DFT results

FeVSb2O8F2 (space group P-1, triclinic), in the unit cell of FeVP2O8F2 by hybrid DFT (HSE06) -> maximum site-projected spin moment 2.763 μB
zirconium ruthenium silicide (Zr4RuSi4) (space group C2/m, monoclinic), sheared by +3.6% between the [010] and [001] axes by TM -> N(E) within ~0.2 eV of E_F 0.470 states/eV per atom
Y3Al intermetallic (space group Pm-3m, cubic) by DFT (PBEsol) -> V/N 26.2 Å3/atom
Sr3IrC3P2N (space group Pm) by AM05 (remark: doubtful: it includes the strain energy of another functional's geometry) -> enthalpy of formation -0.31 eV per atom
P3Cl14Br (space group I4/m, tetragonal) by DFT (r2SCAN) (remark: doubtful) -> hole effective mass m_h* harmonically averaged over directions 8.648 m_0
LuPt2Al2 (space group P4/nmm) by DFT (PBEsol) (remark: doubtful) -> N(E) within ~0.2 eV of E_F 0.455 states/eV per atom
In2Ga2PSb3 (space group P3m1, trigonal) by DFT (r2SCAN) -> C44 22.12 GPa, VRH Poisson's ratio 0.284, theoretical Vickers hardness (H_v, empirical model) 3.820 GPa, longitudinal wave speed c_L in a polycrystal 3.966 km/s, transverse wave speed c_T in a polycrystalline solid 2.178 km/s, Debye temperature Θ_D from the average sound velocity 233.2 K
cobalt distannide (CoSn2) (space group I4/mcm, tetragonal), -0.8% (100) biaxial strain by SevenNet-l3i5 (machine-learned potential) -> E_strained − E_unstrained 0.901 meV atom⁻¹, avg. in-plane stress (+ = tension) -0.994 GPa
potassium copper carbide (KCuC2) (space group P4/mmm, tetragonal) by r2SCAN+D3(BJ) -> electron band mass 0.52 m_0
C3H6Cl6Si3 (space group P-1, triclinic), pressure: 2 GPa by r2SCAN+D3(BJ) -> V/N 14.6 Å3/atom; vs experiment: C3H6Cl6Si3 (P-1) at ambient pressure: volume 17.37 Å³/atom (293 K, diffraction)
Rb3K2LiAs2 (space group R-3m), on the lattice of Rb3K2LiSb2 by DFT (PBEsol) -> C33 13.79 GPa, C44 3.42 GPa, VRH Poisson's ratio 0.242, longitudinal wave speed c_L in a polycrystal 2.273 km/s, transverse wave speed c_T in a polycrystalline solid 1.325 km/s, Debye temperature Θ_D from the average sound velocity 129.5 K
Sn3Si3P8 (space group Pm) by PET-OMAD-S (machine-learned potential) (remark: without LO-TO splitting) -> highest phonon wavenumber at q = 0 (without LO–TO splitting) 523 cm-1
cadmium copper zinc selenide (CdCuZn2Se4) (space group I-42m, tetragonal) by DFT (r2SCAN) (remark: doubtful) -> unit-cell edge length c 11.61 Å
Rb2Au2SeS5 (space group C2, monoclinic) by revM11 -> computed energy band gap 7.56 eV
PbHfO3 (space group I4/mcm) by r2SCANh -> computed energy band gap 3.30 eV; vs experiment: PbHfO3 (perovskite, Pbam): band gap 3.4 eV (optical measurement)
PbHfS3 (space group R3c), -0.8% biaxial strain in the (0001) plane by hybrid DFT (HSE06) -> V/N 23.6 Å3/atom; vs experiment: unstrained PbHfS3 (Pnma): volume 23.40 Å³/atom (diffraction)